DFT results

[TM] SnI₂O₃S₂ (space group P3₁21): hole effective mass (harmonic mean over directions) = 1.271 m₀
[r2SCAN+rVV10] FeC4O4 (space group Ibam), +1% uniaxial strain along [100]: hole effective mass (harmonic mean over directions) = 2.736 m₀, ΔE vs. the undeformed cell = -0.043 meV atom⁻¹, σ (uniaxial, tension positive) = 0.248 GPa
[DFT-r2SCAN] Al₄GeO₄ (space group Cmc2₁) (remark: doubtful): hole effective mass (harmonic mean over directions) = 4.292 m₀
[optPBE-vdW] rhombohedral perovskite KNbO₃, shear strain of +2.25% between the [112̄0] and [11̄00] directions (remark: doubtful): hole effective mass (harmonic mean over directions) = 1.644 m₀
[BEEF-vdW] Mg2Al2S3Te2 (space group P-3m1): hole effective mass (harmonic mean over directions) = 0.435 m₀, shear modulus (VRH average) = 13.68 GPa, polycrystalline Young's modulus (Hill) = 34.23 GPa, elastic constant C11 = 81.43 GPa, elastic constant C12 = 26.08 GPa
[DFT-r2SCAN] Cs₄Ta₃NbO₁₂ (space group Im3̄m) (remark: doubtful): hole effective mass (harmonic mean over directions) = 0.611 m₀
[GLLB-SC] NaAg2AlF6 (space group Fm-3m) (remark: doubtful): hole effective mass (harmonic mean over directions) = 3.491 m₀
[PBEsol+D3(BJ)] SiSe₂ (space group P3̄m1), (0001) in-plane biaxial strain of +0.75%: hole effective mass (harmonic mean over directions) = 0.368 m₀
[DFT-r2SCAN] SrHfO₃ (space group Cmcm), -1% strain applied along the [100] axis: hole effective mass (harmonic mean over directions) = 2.389 m₀, ΔE vs. the undeformed cell = 0.615 meV atom⁻¹, σ (uniaxial, tension positive) = -0.801 GPa
[AM05] hexagonal ZnTe (space group P6₃mc): hole effective mass (harmonic mean over directions) = 0.231 m₀ [measured: ZnTe (zinc blende, F-43m): hole mass 0.6 m_e (single value)]
[r2SCAN+rVV10] C2H8ClNOPb (space group P-1) (remark: doubtful): hole effective mass (harmonic mean over directions) = 5.759 m₀
[DFT-PBEsol] ZnBr₂ (space group I4̄2d): hole effective mass (harmonic mean over directions) = 0.855 m₀
[DFT-r2SCAN] ilmenite NiTiO₃, external pressure of 12 GPa: hole effective mass (harmonic mean over directions) = 1.537 m₀, maximum site-projected spin moment = 1.620 μB [measured: NiTiO3 (R-3) at ambient pressure: ordered moment 2.25 μB (powder, for Ni, neutron diffraction)]
[MS0] In₂GaB₂N₅ (space group R3m): hole effective mass (harmonic mean over directions) = 0.407 m₀
[MS1] ordered Mg₀.₅Cd₀.₅S (space group P3m1): hole effective mass (harmonic mean over directions) = 0.582 m₀
[DFT (LDA)] C14H4Te12 (space group P21): hole effective mass (harmonic mean over directions) = 0.924 m₀
[DFT (LDA)] C₇H₇ClO₄ (space group P1̄), external pressure of 0.5 GPa (remark: doubtful): hole effective mass (harmonic mean over directions) = 4.582 m₀
[r2SCAN+D3(BJ)] γ-SeO₂, shear strain of +5.4% between the [001] and [100] directions: hole effective mass (harmonic mean over directions) = 2.646 m₀, ΔE vs. the undeformed cell = 1.500 meV atom⁻¹, shear component of the stress tensor = 0.610 GPa
[DFT-PBEsol] Ba4SnGe3O12 (space group P1): hole effective mass (harmonic mean over directions) = 2.788 m₀
[vdW-DF-cx] Pb₅GeO₈ (space group P1̄), (001) in-plane biaxial strain of +1% (remark: doubtful): hole effective mass (harmonic mean over directions) = 1.559 m₀
[DFT-r2SCAN] CsCaClBr₂ (space group Cmcm): hole effective mass (harmonic mean over directions) = 1.223 m₀, shear modulus (VRH average) = 10.35 GPa, polycrystalline Young's modulus (Hill) = 26.72 GPa, ν_VRH = 0.291, longitudinal wave velocity of the polycrystalline aggregate = 3.163 km s⁻¹
[DFT-r2SCAN] MgAlInHfO₆ (space group R3) (remark: doubtful: two programs disagree under PBEsol): hole effective mass (harmonic mean over directions) = 3.046 m₀
[DFT-r2SCAN] Ga₂AlAs₃ (space group C222): hole effective mass (harmonic mean over directions) = 0.171 m₀, shear modulus (VRH average) = 46.75 GPa, polycrystalline Young's modulus (Hill) = 115.8 GPa, ν_VRH = 0.238, empirically predicted hardness H_V = 7.059 GPa
[rSCAN] ZnAl₄Sb₄S (space group R3m): hole effective mass (harmonic mean over directions) = 0.229 m₀
[OFR2] Ag₂Se (space group Cmcm): hole effective mass (harmonic mean over directions) = 0.350 m₀ [measured: Ag2Se (P212121): hole mass 0.54 m_e]
[HLE16] SiP₂O₆F₂ (space group P3̄), (0001) in-plane biaxial strain of +0.75% (remark: doubtful): hole effective mass (harmonic mean over directions) = 3.296 m₀
[rVV10] C₂Cl₄N₃P (space group Cmcm), (001) in-plane biaxial strain of +0.5%: hole effective mass (harmonic mean over directions) = 1.747 m₀, ΔE vs. the undeformed cell = 0.123 meV atom⁻¹, avg. in-plane stress (+ = tension) = 0.203 GPa
[DFT (LDA)] MnCl2 (space group P4/nbm) (remark: doubtful): hole effective mass (harmonic mean over directions) = 3.400 m₀
[DFT-PBEsol] Ti₂NbVO₈F₂ (space group Cm), cell parameters taken from Zr₂NbVO₈F₂ (remark: doubtful): hole effective mass (harmonic mean over directions) = 4.057 m₀
[rev-vdW-DF2] AlB₂N₃ (space group C2/m), external pressure of 0.5 GPa (remark: doubtful): hole effective mass (harmonic mean over directions) = 1.028 m₀
[BEEF-vdW] Li₄B₄TeSSe₆ (space group P1): hole effective mass (harmonic mean over directions) = 0.408 m₀
[DFT-PBEsol] ordered Na₀.₈Li₀.₂I (space group R3̄m) (remark: doubtful): hole effective mass (harmonic mean over directions) = 0.816 m₀